[r2SCAN+rVV10] NbP (niobium phosphide) (P-6m2): net spin moment = 0.00 μB per atom
[r2SCAN+U] β′-molybdenum(VI) oxide: net spin moment = 0.00 μB per atom
[r²SCAN] Ca2GaSnN3 (P21/m): net spin moment = 0.00 μB per atom
[r2SCAN+rVV10] Cu2RuTe3 (Pca21): net spin moment = 0.00 μB per atom
[rev-vdW-DF2] Nb3TeI6Br (P3m1): net spin moment = 0.00 μB per atom
[r²SCAN] Ta2Mo2SiB6 (Cmmm): net spin moment = 0.00 μB per atom
[r2SCAN+rVV10] AuSbF2 (Cmcm): net spin moment = 0.00 μB per atom
[r2SCAN+rVV10] Be3Sb2P4 (R-3m): net spin moment = 0.00 μB per atom
[r2SCAN+U] Pr2CoO4 (Cmce) (remark: 4f moments left out): net spin moment = 0.00 μB per atom
[r2SCAN+U] CuNbO3 (R3c): net spin moment = 0.00 μB per atom
[r²SCAN] Ti3Mo2N5 (R-3m): net spin moment = 0.00 μB per atom
[r2SCAN+U+rVV10] FeReF7 (C2221): net spin moment = 0.00 μB per atom
[r²SCAN] Hf3In2Ga (I4mm): net spin moment = 0.00 μB per atom
[r²SCAN] Y2Mg2O5 (P-3m1): net spin moment = 0.00 μB per atom
[r²SCAN] Li4CrSi5N10 (Cm): net spin moment = 0.00 μB per atom
[r²SCAN] WAlCN (Pnnm): net spin moment = 0.00 μB per atom
[r²SCAN] La3Ag3Al2 (P21/m) (remark: the magnetic order is undecided): net spin moment = 0.04 μB per atom
[r2SCANh] V2SbO6 (P42/mnm): net spin moment = 0.00 μB per atom
[r2SCAN+rVV10] SrCu2Te2 (P-3m1): net spin moment = 0.00 μB per atom
[r²SCAN] SrCdAlF7 (C2/m): net spin moment = 0.00 μB per atom
[r²SCAN] Y2TiAl (Immm) (remark: the magnetic order is undecided): net spin moment = 0.20 μB per atom
[r2SCAN+rVV10] CrSBr (chromium sulfide bromide) (P-3m1) (remark: the magnetic order is undecided): net spin moment = 1.00 μB per atom [measured: CrSBr (orthorhombic layered van der Waals, Pmmn): saturation moment per atom 0.9167 μB (single crystal, in a saturating field, magnetization)]
[r2SCAN+rVV10] PtWSe3 (R-3m): net spin moment = 0.00 μB per atom
[r2SCAN+U] NaCu2O2 (C2/m): net spin moment = 0.00 μB per atom